Calculated properties

Crystal, Symmetry, Case, Method, Cell volume per atom [Å³ per atom], observed
Cd3HgZn2Te6, P3m1, -, DFT (LDA), 30.6, -
In2AuTi, P4/mmm, -3.6% uniaxial deformation along [001], DFT-PBEsol, 18.5, -
LiNaCs2Se2, P-4m2, -, PET-MAD-S 1.6 (machine-learned potential), 31.3, -
AlNi, Amm2, -, DFT-PBEsol, 13.6, AlNi (Pm-3m): volume = 11.96 Å³/atom (diffraction)